When Pb3 Si3 Sn2 (space group #35) is calculated with r2SCAN, the calculated bandgap energy is 0.00 eV.

We ran HSE06 on Cu1 Ni4 Zn5 (space group #123) and found that its calculated bandgap energy is 0.00 eV.

We ran HSE06 on In4Al2AsPSb4 (space group C2) (at 2 GPa) and found that its calculated bandgap energy is 0.83 eV.

When Pd2 Pt1 V1 (space group #123) (-2.4% biaxial strain in the (100) plane, other dimensions held) is calculated with HSE06, the calculated bandgap energy is 0.00 eV.

We ran B3PW91 on Tl2CdZnF6 (space group P4/mmm) (at 8 GPa) (remark: doubtful: the step to a band edge, which was taken from another method's bands, may not hold here) and found that its calculated bandgap energy is 5.15 eV.

When Fe1 Mn2 Ti3 (space group #123) is calculated with r2SCAN (remark: doubtful), the calculated bandgap energy is 0.00 eV.

When YNi (space group P21/m) is calculated with N12, the calculated bandgap energy is 0.00 eV.

We ran HSE06 on Cu1 Hg2 Sc1 Se4 (space group #82) (on the lattice of CuHg2AlSe4) and found that its calculated bandgap energy is 1.81 eV.

We ran WC on Ag2 B1 In1 S4 (space group #82) (+2% biaxial strain in the (001) plane) and found that its calculated bandgap energy is 0.95 eV.

When Se4 Tl3 V1 (space group #217) is calculated with HSE06, the calculated bandgap energy is 2.41 eV.

We ran optB86b-vdW on BaLaTe2 (space group C2/m) and found that its calculated bandgap energy is 0.00 eV.

We ran PBEsol on ZrV2O4 (space group Imma) (on the lattice of TiV2O4) and found that its calculated bandgap energy is 0.00 eV.

We ran SCAN on As4 In2 Mg1 Sn1 (space group #121) and found that its calculated bandgap energy is 0.43 eV.

We ran SOGGA on Cr1 Ti2 (space group #63) (-1% biaxial strain in the (001) plane) and found that its calculated bandgap energy is 0.00 eV.

When Ge2AlTaO6 (space group R-3m) is calculated with HSE06, the calculated bandgap energy is 3.27 eV.

When Ir3 Pb1 Sn2 (space group #155) is calculated with HSE12, the calculated bandgap energy is 0.00 eV.

We ran MS1 on Bi2 Cs1 Rb1 S4 (space group #5) and found that its calculated bandgap energy is 2.12 eV.

We ran DD-r²SCANH on 33R-silicon carbide (space group #160) (+0.5% biaxial strain in the (11-20) plane) and found that its calculated bandgap energy is 3.11 eV. In the lab, unstrained SiC (33R, R3m) shows a band gap of 3.0 eV.

We ran PBEsol+SOC on Ag1 Cl6 Fr2 In1 (space group #225) and found that its calculated bandgap energy is 0.93 eV.

We ran HSE06 on Co2 Li1 Si1 (space group #225) (on the lattice of LiRh2Si) and found that its calculated bandgap energy is 0.00 eV.

When O1 Sc3 W1 (space group #221) (on the lattice of Sc3NbO) is calculated with N12-SX, the calculated bandgap energy is 0.00 eV.

We ran r2SCAN on MgZn2O3 (space group Imm2) and found that its calculated bandgap energy is 1.98 eV. Experimentally, MgZn2O3 (alloy, P63mc) has a band gap of 3.99 eV (film, optical transmission).

When BaSrCa2Cu (space group P4/mmm) is calculated with LDA, the calculated bandgap energy is 0.00 eV.

When Cs2 Hg1 Na2 Sb2 (space group #166) is calculated with BLYP+D3(BJ), the calculated bandgap energy is 0.79 eV.

We ran BEEF-vdW on Cd6ZnTe7 (space group R3m) and found that its calculated bandgap energy is 0.68 eV.

When C1 Hf2 N2 Ti2 (space group #44) is calculated with HSE06, the calculated bandgap energy is 0.00 eV.

We ran HSE06 on half-Heusler ScPtSb (space group F-43m) and found that its calculated bandgap energy is 0.96 eV.

When Al6 As2 P1 Sb3 (space group #156) (+1.5% biaxial strain in the (0001) plane) is calculated with LDA, the calculated bandgap energy is 0.20 eV.

When La4 O4 S1 Te1 (space group #65) (+1.6% biaxial strain in the (100) plane) is calculated with HSE06, the calculated bandgap energy is 3.20 eV.

When FeB (space group Cmcm) (+6.75% shear strain between [100] and [001]) is calculated with PBEsol+DMFT, the calculated bandgap energy is 0.00 eV. As measured, unstrained FeB (Pnma) has a band gap of 0 eV (a metal, no gap).

When zinc-blende boron phosphide (+2% uniaxial strain along [110]) is calculated with LDA, the calculated bandgap energy is 0.98 eV. As measured, unstrained BP (zinc blende, F-43m) has a band gap of 2.0 eV.

We ran HSE06 on Cd2 Mn1 Se3 (space group #186) (on the lattice of Cd2MnS3) and found that its calculated bandgap energy is 1.62 eV.